Computed values

1. HgZn3S4 (P3m1), Br substituting for S (site 4 of 4), under +0.75% of biaxial strain in the (0001) plane (on the ordered crystal's own axes), 6.25% Br: GGA-PBE unit-cell parameter a 3.958 angstrom, c-axis length 13.29 angstrom, avg. dopant–NN distance (4 neighbors) 2.857 angstrom, change in average atomic volume 2.621 %
2. HfTiN2 (P4/mmm): GGA-PBEsol unit-cell parameter a 3.096 angstrom, c-axis length 4.368 angstrom
3. In6Ga2Se5S3 (P3m1), Pb-on-In substitution (site 4 of 6), 5.56% Pb doping: PBE+D3(BJ) unit-cell parameter a 3.927 angstrom, c-axis length 32.48 angstrom, avg. dopant–NN distance (4 neighbors) 2.745 angstrom, change in average atomic volume 0.897 %
4. KAuCl4 (P2_1/c), Pt-on-Au substitution (site 2 of 2), on 1 of 4 sublattice sites: GGA-PBE unit-cell parameter a 9.126 angstrom, b lattice parameter 6.561 angstrom, c-axis length 12.51 angstrom, avg. dopant–NN distance (4 neighbors) 2.284 angstrom, change in average atomic volume -0.266 %
5. Ge3Si7 (R3m), P-on-Ge substitution (site 2 of 3), on 1 of 9 sublattice sites: GGA-PBE unit-cell parameter a 3.920 angstrom, c-axis length 47.82 angstrom, avg. dopant–NN distance (4 neighbors) 2.352 angstrom, change in average atomic volume -1.134 %
6. Sr3CrN3 (P63/m), Cu substituting for Cr, 1 in 4: r²SCAN unit-cell parameter a 7.715 angstrom, c-axis length 5.265 angstrom, avg. dopant–NN distance (3 neighbors) 2.004 angstrom, change in average atomic volume -1.137 %
7. TaMoS2Se2 (P3m1), Cl-on-S substitution (next to 3 Mo), biaxial ε_∥ = -1.5% on (0001), 25% Cl: PBE+D3(BJ) unit-cell parameter a 3.241 angstrom, avg. dopant–NN distance (3 neighbors) 2.544 angstrom, change in average atomic volume 0.233 %
8. NaNbO3 (R3c): LDA unit-cell parameter a 5.417 angstrom, c-axis length 13.58 angstrom, mass density 4.731 g/cm^3, average distance from each atom to its closest neighbor 1.980 angstrom, shortest interatomic distance d_min 1.890 angstrom; vs measured: a = 5.486, c = 13.73 Å (84 K, diffraction); NaNbO3 (orthorhombic, Pbcm): density = 4.55 g/cm³
9. CaHfNi10 (P6/mmm): GGA-PBEsol unit-cell parameter a 4.723 angstrom, c-axis length 7.816 angstrom
10. NaAlGe (P4/nmm): GGA-PBEsol unit-cell parameter a 4.145 angstrom, c-axis length 7.362 angstrom, mass density 3.219 g/cm^3, average distance from each atom to its closest neighbor 2.778 angstrom, shortest interatomic distance d_min 2.608 angstrom; vs measured: a = 4.163, c = 7.415 Å (anti-PbFCl type, single crystal, single-crystal XRD)
11. VMoNi4 (C2/m): GGA-PBE unit-cell parameter a 8.473 angstrom, b lattice parameter 2.588 angstrom, c-axis length 7.210 angstrom, mass density 8.857 g/cm^3, average distance from each atom to its closest neighbor 2.529 angstrom, lattice angle β of the conventional cell 115.1 degrees
12. WN (P6_3/mmc): GGA-PBEsol unit-cell parameter a 2.827 angstrom, c-axis length 5.761 angstrom
13. CaF2 (Fm-3m): r²SCAN unit-cell parameter a 5.439 angstrom, mass density 3.223 g/cm^3, average distance from each atom to its closest neighbor 2.355 angstrom, shortest interatomic distance d_min 2.355 angstrom; vs measured: a = 5.45 Å, density = 3.18 g/cm³ (CaF2 type)
14. RbKNb2O6 (P4/mmm): r²SCAN unit-cell parameter a 5.683 angstrom, c-axis length 4.018 angstrom, mass density 5.200 g/cm^3, average distance from each atom to its closest neighbor 2.174 angstrom, mean bond length at the Rb site for 12-fold coordination 2.849 angstrom
15. Pb2SnI6 (P-3m1), Te-on-I substitution (site 1 of 3), on 1 of 24 sublattice sites: PBE+D3(BJ) unit-cell parameter a 4.498 angstrom, c-axis length 20.93 angstrom, avg. dopant–NN distance (3 neighbors) 3.111 angstrom, change in average atomic volume -1.242 %
16. Mo4S7Te (Pm), Re-on-Mo substitution (site 3 of 4), 12.5% Re doping: PBE+D3(BJ) unit-cell parameter a 5.490 angstrom, b lattice parameter 3.171 angstrom, c-axis length 12.40 angstrom, avg. dopant–NN distance (6 neighbors) 2.497 angstrom, change in average atomic volume -0.957 %
17. 3R-NbS2 (R3m): PBE+D3(BJ) unit-cell parameter a 3.300 angstrom, c-axis length 17.64 angstrom, mass density 4.702 g/cm^3, average distance from each atom to its closest neighbor 2.464 angstrom, mean interlayer d-spacing 5.880 angstrom; vs measured: a = 3.33, c = 17.81 Å (3R), density = 4.4 g/cm³ (rhombohedral, 298 K)
18. CdZn2S3 (I-4m2): r²SCAN unit-cell parameter a 3.902 angstrom, c-axis length 16.84 angstrom
19. HfZrC (Pmn2_1), Ti-on-Hf substitution, on 1 of 8 sublattice sites: r²SCAN unit-cell parameter a 3.370 angstrom, b lattice parameter 5.435 angstrom, c-axis length 5.431 angstrom, avg. dopant–NN distance (3 neighbors) 2.184 angstrom, change in average atomic volume -1.142 %
20. W2S3Se (P-3m1), Br-on-Se substitution, on 1 of 6 sublattice sites: PBE+D3(BJ) unit-cell parameter a 3.180 angstrom, c-axis length 24.70 angstrom, avg. dopant–NN distance (3 neighbors) 2.641 angstrom, change in average atomic volume 0.064 %
21. LiGaS2 (I-42d), Cl-on-S substitution, on 1 of 16 sublattice sites: GGA-PBE unit-cell parameter a 5.623 angstrom, c-axis length 10.68 angstrom, avg. dopant–NN distance (4 neighbors) 2.524 angstrom, change in average atomic volume 1.536 %
22. ZrTi3Si8 (Cm): GGA-PBEsol unit-cell parameter a 7.120 angstrom, b lattice parameter 7.165 angstrom, c-axis length 7.080 angstrom
23. YPdAl (P31m), Co-on-Pd substitution (9-fold site), on 1 of 9 sublattice sites: GGA-PBEsol unit-cell parameter a 7.020 angstrom, c-axis length 4.026 angstrom, avg. dopant–NN distance (9 neighbors) 2.789 angstrom, change in average atomic volume -1.274 %
24. SrCo2As2 (I4/mmm), Ni substituting for Co, 1 in 10: GGA-PBE unit-cell parameter a 3.985 angstrom, c-axis length 11.62 angstrom, avg. dopant–NN distance (4 neighbors) 2.370 angstrom, change in average atomic volume 0.202 %
25. Ge2Si3C3Sn2 (P3m1): GGA-PBEsol unit-cell parameter a 3.587 angstrom, c-axis length 14.91 angstrom
26. Pd (Fm-3m): GGA-PBE unit-cell parameter a 3.941 angstrom; vs measured: a = 3.89 Å (fcc, 298 K)
27. CdHgSTe (P3m1): GGA-PBEsol unit-cell parameter a 4.373 angstrom, c-axis length 7.179 angstrom, mass density 6.601 g/cm^3, average distance from each atom to its closest neighbor 2.605 angstrom, shortest interatomic distance d_min 2.515 angstrom
28. SnGeO4 (Cmmm): GGA-PBEsol unit-cell parameter a 6.451 angstrom, b lattice parameter 6.562 angstrom, c-axis length 3.058 angstrom
29. MgAl2S2Se2 (I4_1md): GGA-PBEsol unit-cell parameter a 7.372 angstrom, c-axis length 10.48 angstrom
30. orthorhombic PdS2 (Pbca): GGA-PBEsol unit-cell parameter a 5.453 angstrom, b lattice parameter 5.531 angstrom, c-axis length 7.487 angstrom, mass density 5.016 g/cm^3, average distance from each atom to its closest neighbor 2.168 angstrom, shortest interatomic distance d_min 2.097 angstrom; vs measured: a = 5.46, b = 5.541, c = 7.531 Å (diffraction, on the paper's own axes), density = 4.91 g/cm³
31. In3GaSb4 (P3m1), Te substituting for Sb (site 3 of 4), 6.25% Te: GGA-PBEsol unit-cell parameter a 4.561 angstrom, c-axis length 14.84 angstrom, avg. dopant–NN distance (4 neighbors) 2.847 angstrom, change in average atomic volume 0.906 %
32. MgCdS2 (P3m1): LDA unit-cell parameter a 4.029 angstrom, c-axis length 6.506 angstrom, mass density 3.646 g/cm^3, average distance from each atom to its closest neighbor 2.443 angstrom, shortest interatomic distance d_min 2.427 angstrom